Calculated properties

Formula & Space group & System & Theory & Volume [Å³/atom] & experiment \\
\hline
U-Pd-Al compound UPd5Al2 & I4/mmm & - & r2SCAN & 16.1 & - \\
L12 Pt$_3$Sn & Pm$\bar{3}$m, #221 & - & LDA & 15.8 & volume 16.00 Å³/atom (diffraction) \\
KPd$_4$Se$_2$ & Cmmm, #65 & - & r2SCAN & 20.6 & - \\
copper zinc silicon selenide & I$\bar{4}$2m, #121 & - & r2SCAN & 21.1 & - \\
PdHf$_{15}$N$_8$ & Imm2, #44 & - & r2SCAN & 15.3 & - \\
AgCuCdSiS$_4$ & Pc, #7 & - & r2SCAN & 20.6 & - \\
BaCu$_4$As$_2$ & R$\bar{3}$m, #166 & - & r2SCAN & 17.9 & volume 18.09 Å³/atom (diffraction) \\
Al4SiC4 & Pnma & - & HSE06 & 11.1 & Al4SiC4 (P63mc): volume 11.20 Å³/atom (298 K, diffraction) \\
Ra$_3$Er$_2$O$_5$Cl$_2$ & I4/mmm, #139 & - & r2SCAN & 20.8 & - \\
Ba$_7$Sr$_8$LuO$_2$(O$_2$)$_{15}$ & P1, #1 & - & r2SCAN0 & 15.3 & - \\
Sn$_4$GeTe$_4$Se & R3m, #160 & - & r2SCAN & 30.9 & - \\
Mg$_2$HfS$_4$ & Cmmm, #65 & spin-unpolarized & r2SCAN & 20.3 & - \\
monoclinic Co$_4$Al$_{13}$ & C2/m, #12 & - & r2SCAN & 14.0 & Co4Al13 (Pmn21): volume 14.27 Å³/atom (diffraction) \\
chalcopyrite-type CuPN$_2$ & - & spin-unpolarized & r2SCAN & 9.6 & - \\
ZrSe5 & Cmcm & - & r2SCAN+D4 & 26.7 & - \\
ZrPt$_3$ & P6$_3$/mmc, #194 & - & r2SCAN & 16.3 & ZrPt3 (Pm-3m): volume 15.88 Å³/atom (diffraction) \\
LiGeSbO$_5$ & Cc, #9 & - & r2SCAN+rVV10 & 11.9 & - \\
scandium niobate & I4$_1$md, #109 & spin-unpolarized & r2SCAN & 11.9 & - \\
Mg5Ga2 & Ibam & - & r2SCAN & 20.1 & volume 20.68 Å³/atom (diffraction) \\
YMoC$_2$ & Pnma, #62 & - & r2SCAN+rVV10 & 12.9 & - \\
zinc tetraphosphide & P4$_1$2$_1$2, #92 & - & r2SCAN+rVV10 & 18.1 & - \\
Re$_2$FeSi & Imm2, #44 & - & r2SCAN & 12.9 & - \\
CaMg$_4$Sn$_2$ & R$\bar{3}$m, #166 & - & r2SCAN & 24.7 & - \\
Sr$_2$MoO$_5$ & Pnma, #62 & - & r2SCAN+rVV10 & 13.4 & - \\